DFT results

formula	symmetry	theory	remark	magnetization M [μB per atom]	measured
Ca$_2$RuIrO$_6$	P2$_1$/c	HSE	-	0.30	-
MgNi$_3$H$_6$	R$\bar{3}$m	r²SCAN	-	0.00	-
Y$_4$AsS$_3$	I4/mmm	r²SCAN	-	0.00	-
Mn5W(PO4)6	P1	r²SCAN+U	the magnetic order is undecided	0.36	-
Ag$_2$BeGeSe$_4$	I$\bar{4}$	r²SCAN	-	0.00	-
Na$_3$InZrSiO$_4$(PO$_4$)$_2$	Cc	r²SCAN	-	0.00	-
FeV$_2$S$_4$	C2/m	r²SCAN	-	0.00	-
BiScSe$_3$	P2$_1$/m	rev-vdW-DF2	-	0.00	-
Cd4TeSeS2	I-4	r²SCAN+rVV10	-	0.00	-
perovskite SrFeO$_3$	-	r²SCAN	-	0.79	saturation moment per atom = 0.7 μB (in a saturating field, 4 K, pulsed-field magnetization along [111])
Cs$_2$RbYBr$_6$	Fm$\bar{3}$m	r²SCAN+rVV10	-	0.00	-
CuAlMo$_2$O$_8$	C2/c	r²SCAN	-	0.00	-